First-principles data

B3LYP predicts that tantalum nickel sulfide (Ta2NiS5) [Cmcm, #63] (remark: it relaxed far from the starting structure) has a heat of formation of -1.08 eV per atom.

r2SCAN+U+rVV10 gives CrCl3 [C2/m] a magnetic moment per atom of 0.75 μB per atom. As measured, CrCl3 (R-3) has a saturation moment per atom of 0.72 μB (in a saturating field, magnetometry).

PBE0 gives hydroxyl topaz (Al2SiO6H2) [Pnma, #62] a calculated bandgap energy of 8.27 eV.

B3LYP predicts that Co3YB2 [P6/mmm, #191] has a m_spin(Co) of 0.96 μB.

BEEF-vdW gives chalcopyrite silver aluminum selenide a cell volume per atom of 25.9 Å³ per atom. Experimentally, it has a volume of 23.83 Å³/atom (diffraction).

HISS gives silver orthoperiodate (Ag5IO6) [R-3c, #167] (r2SCAN-optimized structure) a calculated bandgap energy of 1.83 eV. As measured, Ag5IO6 (R-3c) has a band gap of 1.4 eV (optical).

HSEsol predicts that cubic silver molybdate has an a-axis length of 9.231 Å. Measurements on Ag2MoO4 (Fd-3m) find a = 9.279 Å (cubic).

r2SCAN+rVV10 predicts that β-germanium nitride has an a-axis length of 8.028 Å and a cell parameter along the c axis of 3.076 Å. As measured, it has a = 8.038, c = 3.074 Å (β).

vdW-DF-cx predicts that cesium manganese bromide (CsMnBr3) [P6_3/mmc, #194] has an a-axis length of 7.547 Å and a cell parameter along the c axis of 6.341 Å. Experiment gives CsMnBr3 (P63/mmc) a = 7.609 Å (CsNiCl3 type).

PBEsol predicts that Ta2Ba3Se9 [P2_1/c, #14] has a cell volume per atom of 27.6 Å³ per atom. In the lab, it shows a volume of 28.37 Å³/atom (273 K, diffraction).

PBE+D3 gives osmium tetroxide (OsO4) [C2/c, #15] an a-axis length of 9.470 Å, a cell length b of 4.550 Å, a cell parameter along the c axis of 8.682 Å and a β of 116.52 deg.

r2SCAN+D3 predicts that RuB2-type osmium diboride has a bulk modulus of 331 GPa. When it is measured, the bulk modulus is 343 GPa (equation of state).

PBE0 predicts that Tl2Cu2SnS4 [Ibam] (on the r2SCAN structure) has a calculated bandgap energy of 1.70 eV. Experiment gives Tl2Cu2SnS4 (Ibam) a band gap of 1.4 eV (powder).

r2SCAN gives potassium telluride (K2Te) [Fm-3m, #225] an a-axis length of 8.182 Å. Experiment gives it a = 8.152 Å (antifluorite).

HSEsol gives 3R-silver indium oxide a calculated bandgap energy of 1.64 eV. When AgInO2 (R-3m) is measured, the band gap is 1.9 eV (α, delafossite).

TASK gives antimony sulfobromide (SbSBr) [Pnma, #62] (structure relaxed with r2SCAN+rVV10) a calculated smallest direct band-gap energy E_g,dir of 2.70 eV. In experiments on it, the band gap is 2.22 eV (SbSI type).